According to PBE+D3(BJ), a sheet of SnSSe in C2/m (2 layers) has a cleaving energy of 0.34 J/m2. According to GGA-PBE, the (100) surface of HfNi2Si2 in I4/mmm (7.4 Å film) (remark: doubtful: it includes the strain energy of another functional's geometry) has an E_surf of 2.26 J/m2. At the GGA-PBEsol level, Ni4AlAs3 in P-6m2, No. 187 shows an electronic density of states near the Fermi level (within about 0.4 eV) of 0.525 states/eV per atom. According to HSE06@PBE, a two-dimensional structure of antimony triselenide has an IP of 5.48 eV. According to SevenNet-l3i5 (machine-learned potential), ordered Sn0.5Ge0.25Si0.25 in P3m1, No. 156 (remark: without LO-TO splitting) has a maximum zone-center phonon frequency (no LO-TO splitting) of 299 1/cm. According to r²SCAN, Mn substituting for Fe in ε-FeSi in P213 (6.25% Mn) (remark: doubtful: the moment doesn't fit the electron count, so bands are partly filled on this k-mesh) has a net spin magnetic moment per cell of 17.56 μ_B and a max. atomic spin moment ms of 2.652 μ_B. According to GGA-PBE, a neutral Se vacancy (V_Se) (next to 1 Bi and 2 Sb) in a sheet of BiSbSe2Te (20-atom cell) has a calculated widest DOS gap near the Fermi level EF of 0.517 eV and a calculated ε(lowest unoccupied) − ε(highest occupied) of 0.355 eV. At the GGA-PBEsol level, Pt6AgAu5 in I4mm shows a mean atomic volume of 15.9 Å^3/atom. According to PBE+D3(BJ), BaCaSi4 in C2221 (remark: doubtful: it includes the strain energy of another functional's geometry) has a ΔEf of -0.38 eV atom⁻¹. According to GGA-PBE, P substituting for O (site 1 of 3) in beta-Ga2O3 in C2/m (1 in 18) has a lattice parameter a of 13.01 Å, a cell parameter along the b axis of 3.169 Å, a unit cell dimension c of 5.855 Å, a mean dopant-site bond length (CN = 3) of 2.101 Å and a relative change in volume per atom of 6.981 %. At the GGA-PBEsol level, Mo replacing Nb (Mo_Nb) in Ti2NbN3 in I4/mmm, No. 139 (1 in 5) shows a ΔE_sub of 1.68 eV. According to GGA-PBE, the (11-20) facet of Li2CdZnP2 in R3m, No. 160 (8.4 Å film) has an average nearest-neighbour interatomic distance of 2.479 Å, a vertical distance between the film's topmost and bottommost nuclei of 6.684 Å and a shortest nearest-neighbor distance of 2.380 Å. According to GGA-PBEsol, a neutral Te vacancy (V_Te) in zinc orthotellurate in R3, No. 146 (40-atom cell, from the pure elements) has a ΔEf of 11.38 eV. At the GGA-PBEsol level, a neutral Y vacancy (V_Y) in YSc2N3 in P2/m, No. 10 (24-atom cell) shows an average nearest-neighbor outward relaxation at the defect site of 0.096 Å and a maximum host-atom displacement of 0.122 Å. At the MACE-MPA-0 (machine-learned potential) level, a neutral Li vacancy (V_Li) (next to 8 Li) in Li3Au in Fm-3m, No. 225 (32-atom cell, Au-rich) shows a ΔEf of -0.14 eV. According to r²SCAN, the (100) facet of KCu3S2 in C2/m, No. 12 (19.8 Å film) (remark: doubtful: it includes the strain energy of another functional's geometry) has an E_surf of 0.50 J/m2. According to r²SCAN, a thin film exposing the (001) face of indium (about 7 Å thick, with Al for the outermost In) has a work function Φ of 3.80 eV. According to GGA-PBEsol, the (001) surface of FeB-type TiSi in Pnma (10.0 Å film) has an electronic density of states near the Fermi level (within about 0.2 eV) of 0.866 states/eV per atom. According to PBE+D3(BJ), a neutral H interstitial (H_i) in HfSnSe4 in P-3m1, No. 164 (24-atom cell, from the pure elements) has a ΔEf of 0.63 eV. At the GGA-PBEsol level, the (001) facet of magnesium oxide (4.2 Å film) shows an E_surf of 1.01 J/m2. Experiment gives the (001) surface of MgO (Fm-3m) a surface energy of 1.2 J/m² ((001) face, extrapolated to 0 K, cleavage or contact angle). According to GGA-PBEsol, the (001) facet of rutile chromium dioxide (5.8 Å film) has a magnetic moment of 0.67 Bohr magnetons per atom. According to r²SCAN, VCrAs2 in Pmc21, No. 26 has an electronic density of states near the Fermi level (within about 0.2 eV) of 0.753 states/eV per atom. According to HSEsol, c-boron nitride has a calculated band gap of 5.70 eV. In the lab, it shows a band gap of 6.22 eV (zincblende). According to optB86b-vdW, the (11-20) facet of dicalcium nitride in R-3m, No. 166 (8.9 Å film) has an electronic density of states near the Fermi level (within about 0.2 eV) of 0.354 states/eV per atom. According to WC, tungsten has an electronic density of states near the Fermi level (within about 0.4 eV) of 0.475 states/eV per atom. According to GGA-PBE, a neutral Mo vacancy in WMoS2Se2 in P-6m2 (under -1.5% of biaxial strain in the (0001) plane (on the ordered crystal's own axes), 24-atom cell) has a calculated ε(lowest unoccupied) − ε(highest occupied) of 0.000 eV. At the GGA-PBEsol level, ordered Ge0.625Si0.375 in P3m1, No. 156 shows a lattice parameter a of 3.944 Å and a unit cell dimension c of 12.93 Å. At the PBE+D3 level, O replacing N (O_N) in In2NAs in P3m1, No. 156 (1 in 9) shows an electronic density of states near the Fermi level (within about 0.4 eV) of 0.197 states/eV per atom. According to GGA-PBE, a neutral N interstitial (N_i) in ordered Ge0.5Si2.5N4 in Pm, No. 6 (28-atom cell, from the pure elements) has a ΔEf of 5.18 eV. According to LDA, TiGeO4 in Cmmm, No. 65 has a mean atomic volume of 9.6 Å^3/atom. At the PBE+U level, the (100) facet of Mg2Ti3O8 in C2/m, No. 12 (14.6 Å film) shows a conduction band minimum below the vacuum level of 2.73 eV. According to GGA-PBE, a neutral As vacancy (V_As) (next to 4 Al) in ordered In0.25Al0.75As in Amm2, No. 38 (32-atom cell) has an average nearest-neighbor outward relaxation at the defect site of -0.123 Å and a maximum host-atom displacement of 0.155 Å.